First-principles data

crystal, symmetry, system, functional, remark, result, expt.
ordered Ba0.5Sr1.5Zn, P4mm, -, SevenNet-0 (machine-learned potential), -, average volume per atom 40.0 Å³/atom, -
Ge2Se3S, Fmm2, -, PBEsol, -, crystal density 5.464 g/cm³; mean nearest-neighbour distance 2.466 Å; lattice parameter a 6.911 Å; b lattice parameter 8.544 Å; c lattice constant 8.528 Å; average nearest-neighbor distance at the 8-coordinate Ge site 2.916 Å, -
AgCdSeF, P4/nmm, -, N12, -, electronic density of states near the Fermi level (within about 0.2 eV) 0.129 states/eV per atom; elastic stiffness coefficient c11 102.3 GPa; elastic stiffness coefficient c12 77.42 GPa; elastic stiffness coefficient c13 48.02 GPa; elastic stiffness coefficient c33 80.82 GPa; elastic stiffness coefficient c44 -9.13 GPa, -
kesterite CdAg2SnS4, -, -, PBEsol, doubtful: the gap is so narrow that the bands may be inverted, me* 0.06 m₀, -
chalcopyrite AgTlSe2, -, "biaxial ε∥ = -0.75%, (100) plane", PET-OMAD-S (machine-learned potential), -, average volume per atom 28.3 Å³/atom, unstrained AgTlSe2 (P-31m): volume 28.01 Å³/atom (diffraction)
BaZrSe3, Cmmm, -, PBEsol, without LO-TO splitting, highest phonon wavenumber at q = 0 (without LO–TO splitting) 234 cm^-1, -
CsRbK2Au2P2, Pm, -, MS2, -, formation enthalpy -0.43 eV atom⁻¹, -
Mg7In, P-6m2, -, PBEsol, -, formation enthalpy -0.04 eV atom⁻¹, -